r²SCAN predicts that a neutral vacancy on the Ga sublattice (V_Ga) (site 2 of 2) in ordered Ga0.75Al0.25N (No. 121) (32-atom cell) has a total magnetization of the cell of 0.999 μ_B and a max. atomic spin moment ms of 0.186 μ_B. HSE predicts that a (100) slab of Ti2Bi (No. 139) (4.1 Å film) (remark: doubtful: it includes the strain energy of another functional's geometry) has a γ_surf of 1.35 J m-2. LDA predicts that a Sb dopant on a Se site (Sb_Se) (site 2 of 2) in Cu2Al2SSe3 (No. 5) (1 in 18) (remark: doubtful: the moment doesn't fit the electron count, so bands are partly filled on this k-mesh) has a total magnetization of the cell of 0.808 μ_B and a max. atomic spin moment ms of 0.123 μ_B. HSE gives Cu5SbAs2Se8 (No. 1) (middle pair) (remark: doubtful: it includes the strain energy of another functional's geometry) an E_int of the pair (< 0 for attraction) of -1.506 eV. r²SCAN-L gives a neutral vacancy on the Hf sublattice (V_Hf) in MgHfTi2C (No. 123) (30-atom cell, from the pure elements) (remark: doubtful: it includes the strain energy of another functional's geometry) a formation energy E_f of 3.46 eV. r²SCAN predicts that neutral antisite Pt on the Ru sublattice (Pt_Ru) (site 2 of 4) in Ti2Ru4PtAl3 (No. 160) (30-atom cell, from the pure elements) has a formation energy E_f of -0.98 eV. GGA-PBEsol gives a (110) slab of SrSc4Zn5 (No. 123) (7.2 Å film) a work function Φ of 3.59 eV. PBEsol+D3 gives an atomically thin sheet of AsSeCl (No. 12) (3 layers) an energy of cleavage of 0.40 J m-2. BEEF-vdW gives PtNb2Te6 (No. 12) an average DOS within approximately ±0.2 eV of the Fermi level of 0.279 states/eV per atom. HSE gives a (100) slab of IrPt3 (No. 129) (4.1 Å film) (remark: doubtful: it includes the strain energy of another functional's geometry) a γ_surf of 2.36 J m-2. r²SCAN+SOC gives the (100) surface of WRh3 (Pmmn) (6.5 Å film) an average DOS within approximately ±0.2 eV of the Fermi level of 1.198 states/eV per atom. In experiments on undoped ScVO4 (I41/amd), the optical gap is 3.49 eV (77 K, lowest band of the luminescence excitation spectrum). DD-r²SCANH gives a Se dopant on an O site (Se_O) in zircon-type scandium vanadate (No. 141) (1 in 24) a calculated largest gap near EF of 3.587 eV and a calculated ε(lowest unoccupied) − ε(highest occupied) of 3.587 eV. r²SCAN gives LaYNi2O5 (Pm) an electron effective mass m* of 2.21 mₑ. GGA-PBEsol predicts that a neutral vacancy on the Ge sublattice (V_Ge) (site 2 of 7) in Sn3Ge7Si2 (No. 156) (36-atom cell, from the pure elements) has a formation energy E_f of 1.94 eV. GGA-PBEsol gives Pt9CuIn2 (No. 123) an average DOS within approximately ±0.4 eV of the Fermi level of 0.818 states/eV per atom. r²SCAN+D3(BJ) gives LaPd2Au (Pmma) an average DOS within approximately ±0.4 eV of the Fermi level of 0.357 states/eV per atom. PBEsol+DMFT predicts that Sc2MnGe2 (No. 127) (remark: not the ground state) has a largest persistent d-electron local moment in the paramagnet of 3.194 μ_B and a largest unscreened (instantaneous) d-shell local moment of 3.417 μ_B. vdW-DF-cx predicts that a neutral Cu self-interstitial (Cu_i) in La3CuAl3Si2 (No. 157) (27-atom cell) has an average DOS within approximately ±0.4 eV of the Fermi level of 0.420 states/eV per atom. HSE12s gives a (11-20) slab of CuGeAsS (No. 160) (7.6 Å film) a calculated electronic band gap of 1.09 eV. AM05 predicts that a neutral vacancy on the Ga sublattice (V_Ga) (site 2 of 2) in CsGaSe2 (No. 5) (32-atom cell) has a total magnetization of the cell of 1 μ_B and a max. atomic spin moment ms of 0.253 μ_B. r²SCAN predicts that Zn4In4PO9 (No. 160) (middle pair) has a total magnetization of the cell of 2 μ_B and a max. atomic spin moment ms of 0.375 μ_B. r²SCAN+SOC gives a (10-10) slab of ZrCu2Sn (No. 194) (3.7 Å film) an average DOS within approximately ±0.2 eV of the Fermi level of 0.352 states/eV per atom. r²SCAN gives a Mn dopant on an In site (Mn_In) in L12 Ag3In (1 in 8) an average DOS within approximately ±0.4 eV of the Fermi level of 0.304 states/eV per atom, a spin polarisation near the Fermi level of -4.74 %, a total magnetization of the cell of 4.481 μ_B and a max. atomic spin moment ms of 4.501 μ_B. GGA-PBEsol predicts that WInO4 (P21/c) has a θD from the mean sound velocity of 444.3 K.